Computed values

Compound, Space group, System, Theory, Result
Mg8Au6Al, R-3, "neutral Mg vacancy, Mg-rich", DFT (r2SCAN), formation energy E_f 1.8 eV
CaSb4Te7, P-3m1, -, DFT (r2SCAN), optical dielectric constant calculated with r2SCAN 24.69
tetragonal P1 Ta54, "P4/mmm, no. 123", spin-restricted, DFT (r2SCAN), atomic volume 18 A^3/atom
cubic Au16 Sb1 Y15 (311), "Fm-3m, no. 225", -, DFT (r2SCAN), surface energy 1.1 J/m^2
monoclinic As1 Ge2 P3 Zn2, "C2, no. 5", -, "the study of doping limits (r2SCAN, against HSE06's band edges)", n-type Fermi-level limit below EC 0.48 eV; p-type doping limit above the VBM -0.20 eV; minimum of the electron and hole doping limits -0.20 eV
monoclinic CdC4N2H10Cl4F6, "C2/c, no. 15", -, "a hybrid's calculation of manganese's light (HSE06 ΔSCF on r2SCAN+U's structure, scaled to measurement)", Eem(Mn²⁺) 2.022 eV
tetragonal Bi4 Dy5 Te1, "I4/m, no. 87", -, r2SCAN+rVV10, formation energy per atom -1.2 eV atom⁻¹
monoclinic Se2 Te1 Zn3, "Cc, no. 9", substitutional Ge on the Se site, "the study of a defect (r2SCAN+rVV10, along one configuration coordinate)", full width at half-maximum (FWHM) of the defect-related PL band at 300 K 0.31 eV; defect electron-phonon coupling strength (Huang-Rhys S) 15.9